Computed values

With r²SCAN+U, we obtain for V2KF6 (P4/mmm) a largest site-resolved magnetic moment of 1.86 μ_B, a magnetization of 0.00 T and a magnetic energy difference ΔE = E_other − EFM (lowest-energy other order) of -9 meV per magnetic atom.
With DFT (r2SCAN), we obtain for Be2CuF6 (C2/c) (remark: the magnetic order is undecided) a largest site-resolved magnetic moment of 0.76 μ_B, a magnetization of 0.07 T and a magnetic energy difference ΔE = E_other − EFM (lowest-energy other order) of 0.0 meV per magnetic atom.
With DFT (r2SCAN), we obtain for BiNiO3 (R3c) a largest site-resolved magnetic moment of 1.40 μ_B, a magnetization of 0.00 T and a magnetic energy difference ΔE = E_other − EFM (lowest-energy other order) of -10 meV per magnetic atom. In experiments on BiNiO3 (P-1), the ordered moment is 1.76 μB (for Ni, 5 K, neutron powder diffraction).
With r²SCAN+U, we obtain for Fe5Cs4O10 (I-4) a largest site-resolved magnetic moment of 3.67 μ_B, a magnetization of 0.00 T, a magnitude of the spin polarization at the Fermi level of 0.0 % and a magnetic energy difference ΔE = E_other − EFM (lowest-energy other order) of -201 meV per magnetic atom.
With DFT (r2SCAN), we obtain for BaNi2As2O8 (R-3) a largest site-resolved magnetic moment of 1.66 μ_B, a magnetization of 0.00 T and a magnetic energy difference ΔE = E_other − EFM (lowest-energy other order) of -4.1 meV per magnetic atom. Experiment gives it an ordered moment of 2 μB (for Ni, 4.2 K, neutron diffraction).
With r²SCAN+U, we obtain for MnMgO2 (C2/m) a largest site-resolved magnetic moment of 4.21 μ_B, a magnetization of 0.00 T and a magnetic energy difference ΔE = E_other − EFM (lowest-energy other order) of -54 meV per magnetic atom.
With DFT (r2SCAN), we obtain for V4FeOsSi2 (Pm) a largest site-resolved magnetic moment of 2.00 μ_B, a magnetization of 0.00 T, a magnitude of the spin polarization at the Fermi level of 0.0 % and a magnetic energy difference ΔE = E_other − EFM (lowest-energy other order) of -33 meV per magnetic atom.
With r²SCAN+rVV10, we obtain for Fe6Mn2O11 (P1) a largest site-resolved magnetic moment of 3.68 μ_B, a magnetization of 0.12 T and a magnetic energy difference ΔE = E_other − EFM (lowest-energy other order) of -170 meV per magnetic atom.
With DFT (r2SCAN), we obtain for Ga5Pt2Gd (Immm) (remark: the magnetic order is undecided) a largest site-resolved magnetic moment of 7.06 μ_B, a magnetization of 0.00 T, a magnitude of the spin polarization at the Fermi level of 0.0 % and a magnetic energy difference ΔE = E_other − EFM (lowest-energy other order) of -3 meV per magnetic atom.
With r²SCAN+rVV10, we obtain for CrMnO4 (Cmcm) a largest site-resolved magnetic moment of 3.68 μ_B, a magnetization of 0.82 T, a magnitude of the spin polarization at the Fermi level of 100 % and a magnetic energy difference ΔE = E_other − EFM (lowest-energy other order) of 1 meV per magnetic atom. When Mn0.5Cr0.5O2 (alloy, orthorhombically distorted rutile, CaCl2 type, Pnnm) is measured, the saturation moment per atom is 0.107 μB.
With r²SCAN+U, we obtain for Fe2Ca3Ge3O12 (Ia-3d) a largest site-resolved magnetic moment of 4.06 μ_B, a magnetization of 0.00 T and a magnetic energy difference ΔE = E_other − EFM (lowest-energy other order) of -8 meV per magnetic atom.
Calculations on ScLaGe (I4/mmm) with DFT (r2SCAN) yield a largest site-resolved magnetic moment of 0.26 μ_B and a magnitude of the spin polarization at the Fermi level of 61 %.